At the vdW-DF3-opt2 level, STe2 (space group Fmmm) shows a V/N of 29.9 A^3/atom.
At the PET-MAD-S 1.6 (machine-learned potential) level, Cu₂Al₃ (space group P-3m1) (+1% [11-20] uniaxial strain) shows a V/N of 14.7 A^3/atom.
As measured, AuAl2 (Fm-3m) has a volume of 18.00 Å³/atom (diffraction). According to LDA, purple plague (AuAl2) (space group Fm-3m) has a V/N of 17.7 A^3/atom.
At the r²SCAN level, ordered Hf₀.₅Zr₀.₅PtGa₂ (space group Amm2) (pressure: 16 GPa) shows a V/N of 15.3 A^3/atom.
At the vdW-DF3-opt2 level, BaCaZnBi₂ (space group Cmc2₁) (biaxial ε∥ = +1.5%, (001) plane) shows a V/N of 33.1 A^3/atom.
Experiment gives ScNi (Pm-3m) a volume of 15.94 Å³/atom (diffraction). According to r2SCAN+rVV10, ScNi (space group Pm-3m) has a V/N of 15.4 A^3/atom.
At the LDA level, Ba2Mg2SeS3 (space group Pmm2) shows a V/N of 24.8 A^3/atom.
According to MACE-MPA-0 (machine-learned potential), LaRhP (space group I4₁md) (-0.8% [110] uniaxial strain) has a V/N of 20.4 A^3/atom.
At the PET-OMat-S (machine-learned potential) level, Ir₂CdGa (space group Cmmm) shows a V/N of 15.7 A^3/atom.
According to SevenNet-l3i5 (machine-learned potential), Ti2FeH2 (space group I4/mmm) has a V/N of 10.1 A^3/atom.
At the PBEsol level, ordered Ba₀.₅Ca₀.₅As (space group P-6m2) (-1% [1-100] uniaxial strain) shows a V/N of 30.3 A^3/atom.
At the PET-MAD-S 1.6+D3(BJ) (machine-learned potential) level, ordered AlP₀.₅Sb₀.₅ (space group R3m) (pressure: 4 GPa) shows a V/N of 23.1 A^3/atom.
According to rVV10, SnSTe (space group P3m1) has a V/N of 28.0 A^3/atom.
According to PBEsol, Cs2CdSnBr6 (space group Fm-3m) has a V/N of 35.6 A^3/atom.
According to r²SCAN, half-Heusler TiPtGe (space group F-43m) has a V/N of 17.6 A^3/atom.
At the WC level, In6PAs4Sb (space group P3m1) shows a V/N of 28.6 A^3/atom.
At the LDA level, ordered Hf₀.₅Zr₀.₅O₂ (space group P-4m2) (pressure: 2.5 GPa) shows a V/N of 10.6 A^3/atom.
At the AM05 level, RhAg₄ (space group I4/m) shows a V/N of 15.9 A^3/atom.
At the r²SCAN level, KLiGeCl₆ (space group F-43m) shows a V/N of 24.9 A^3/atom.
At the r²SCAN level, Rh5Cd (space group P4/mmm) (+2.4% uniaxial strain along [110]) shows a V/N of 14.7 A^3/atom.
According to r²SCAN, SrCaCdAsSb (space group Cmc21) has a V/N of 29.6 A^3/atom.
According to PBEsol, Ti₃MoIr₂ (space group Cmmm) (biaxial ε∥ = -0.5%, (001) plane) has a V/N of 14.6 A^3/atom.
At the PBEsol level, Zn₃MoO₆ (space group R3) shows a V/N of 10.7 A^3/atom.
According to HISS, NbRuIrCo (space group Pmmm) (pressure: 6 GPa) has a V/N of 13.2 A^3/atom.